Simulation summary

[HSE] AgInS2 [P-4m2]: magnetic moment = 0.00 μB per atom
[r²SCAN+rVV10] Cu₈As [I4/mmm]: formation energy per atom = 0.02 eV/atom
[r²SCAN] RhMn₂ [I4/mmm]: density ρ = 8.36 g/cc, decomposition energy (negative if stable) = -41 meV per atom, cohesive energy = 4.37 eV/atom, density of states at the Fermi energy = 0.20 per eV per atom
[r²SCAN] (110)-oriented In₉Au₄Nd₁₁ surface [Cmmm]: workfunction = 2.96 eV
[r²SCAN] inverse spinel NiFe2O4 [Imma]: computed bandgap energy = 0.69 eV
[HSE] ScBiO₃ [R3c]: computed direct gap E_g^dir = 4.49 eV, computed E_g (with SOC) = 4.07 eV, density ρ = 7.19 g/cc, decomposition energy (negative if stable) = 37 meV per atom
[HSE] Sn₇ZrO₁₆ [Immm]: ε_s = 12.7
[HSE] In₂CuAgTe₂Se₂ [C2], temperature: 300: highest principal lattice thermal conductivity at 300 K from the Peierls–Boltzmann equation with the HSE06 hybrid functional = 2.73 W/(m·K), directionally averaged lattice thermal conductivity κ_L of the isotopically pure crystal at 300 K from the HSE06 phonon BTE = 2.49 W/(m·K), fractional four-phonon scattering rate Γ_4/Γ_tot of heat-carrying phonons at 300 K from the HSE06 Boltzmann transport equation (BTE) = 20.6 %, phonon MFP at 50% of cumulative κ_L at 300 K from the HSE06 Boltzmann transport equation = 146.8 nm, lattice thermal conductivity κ_a at 300 K (Boltzmann transport, HSE06 hybrid functional) = 2.37 W/(m·K), HSE06 phonon thermal conductivity in the b direction at 300 K from Boltzmann transport theory = 2.36 W/(m·K)
[r²SCAN] ZnCu₄Pt₃ [Pmmm]: formation energy per atom = -0.27 eV/atom
[r²SCAN] In₃ZnTi₄ [P4/mmm]: formation energy per atom = -0.26 eV/atom
[r²SCAN] Sn₂Mg₅Sr [Immm]: modulus of elasticity in shear = 29 GPa, Young's modulus E = 71 GPa
[HSE] InHg₂AgTe₄ [I4̄2m]: computed bandgap energy = 0.43 eV
[r²SCAN] Pt₃Se₄ [R3̄m]: magnetic moment = 0.00 μB per atom
[r²SCAN+rVV10] ZnCd₄S₅ [R3m]: density ρ = 4.70 g/cc, decomposition energy (negative if stable) = 23 meV per atom, cohesive energy = 3.03 eV/atom
[HSE] Nb₆Sr₁₄O₂₉ [P1]: computed bandgap energy = 4.86 eV
[r²SCAN] (0001)-oriented Fe₇Nb₆ μ phase surface: surface energy per unit area = 2.68 J m-2
[HSE] Mg₃TeO₆ [R3̄]: highest principal lattice thermal conductivity at 300 K from the Peierls–Boltzmann equation with the HSE06 hybrid functional = 7.48 W/(m·K)
[r²SCAN] TiLiRbF₆ [P312]: bulk modulus = 29 GPa
[phonons alone in r²SCAN, at 300 K] alpha′-InAg₃ [Pm3̄m]: mean free path of conduction electrons at 300 K with the r2SCAN meta-GGA = 16.8 nm
[r²SCAN] ScBa₂SbO₆ [Fm3̄m]: atomic volume = 13.9 Å3/atom
[r²SCAN] Ta₂Si [I4/mcm]: r2SCAN superconducting coherence length in the clean limit = 1465 nm, defect-free London length λ_L with the r2SCAN functional = 64 nm, twice the first moment of the Eliashberg function α²F(ω) = 147.4 meV², ω_log (r2SCAN) = 15.3 meV
[r²SCAN] Ba2NiOsO6 [P-3m1]: atomic volume = 13.3 Å3/atom; vs experimental value: volume = 13.36 Å³/atom (diffraction)
[r²SCAN+rVV10 with the gap of HSE06, with independent particles] Bi₂GeO₅ [Cmc2₁]: Im(ñ) of the film at 633 nm = 0.00, refractive index n of the film at 633 nm = 2.23
[GGA-PBEsol] (101̄1)-oriented Ru₃YB₂ surface [P6/mmm]: workfunction = 4.20 eV